Simulation summary

| Crystal | Symmetry | Case | Theory | Remark | Result | lab value |
|---|---|---|---|---|---|---|
| Ti$_3$VO$_8$ | Cm, No. 8 | -3% biaxial (001) strain at constant perpendicular cell length | PBEsol | - | net magnetic moment 0.08 μB per atom | - |
| Cu3Pd3Sb2 | I-4m2 | on the lattice of Pt3Pd3Sb2 | revTPSS | - | calculated band gap 0.00 eV | - |
| GeSi$_5$C$_6$ | P3m1, No. 156 | - | PET-OMAD-S (machine-learned potential) | - | volume 10.6 Å³ per atom | - |
| ordered Mg$_{0.5}$Zn$_{0.5}$SiN$_2$ | Pc, No. 7 | +3.6% shear deformation between [010] and [001] | PBE | - | mean distance to the nearest neighbour 1.831 Å; shortest distance from Mg to its first shell of neighbours 2.068 Å; longest distance from Mg to its first shell of neighbours 2.130 Å | - |
| KBr | Fm$\bar{3}$m, No. 225 | at the lattice parameters of KCl | PBEsol | - | static dielectric constant 4.4 | unstrained KBr (Fm-3m): static permittivity = 4.9 |
| PbAl$_2$TiO$_6$ | I$\bar{4}$2m, No. 121 | - | r2SCAN | doubtful | hole mass (harmonic mean over directions) 0.821 m_e | - |
| NaAlH4 | I41/a | -3% biaxial strain in the (001) plane | PET-OMAD-S (machine-learned potential) | - | volume 10.6 Å³ per atom | unstrained NaAlH4 (I41/a): volume = 11.92 Å³/atom (diffraction) |
| Ta$_3$Cr$_3$Ga$_5$ | P6$_3$/mmc, No. 194 | - | PBE | - | lattice constant a 8.690 Å; lattice constant c 5.393 Å | - |
| Tl2Ni2O3F2 | C2/m | - | PBE+U | - | largest spin moment on one atom 1.760 μB | - |
| CoPt$_7$Ni$_6$ | C2/m, No. 12 | - | LDA | - | lattice constant a 8.030 Å; lattice constant b 3.764 Å; lattice constant c 11.84 Å; density 16.77 g/cm³; mean distance to the nearest neighbour 2.577 Å; β of the conventional cell 100.6 ° | - |
| NbWCo$_4$ | F$\bar{4}$3m, No. 216 | - | PBEsol | doubtful | largest spin moment on one atom 0.000 μB; spin polarisation near the Fermi level -10.58 % | - |
| Sr$_3$Hf$_3$Al$_2$C$_2$ | P$\bar{4}$m2, No. 115 | at the lattice parameters of Ba$_3$Hf$_3$Al$_2$C$_2$ | PBE | - | density of states within about 0.2 eV of the Fermi level 0.481 states/eV per atom | - |